HSE gives Ruddlesden-Popper ZrBa2O4 (I4/mmm) a volume of 16.8 Å³ per atom. Experiment gives ZrBa2O4 (I4/mmm) a volume of 17.16 Å³/atom (diffraction).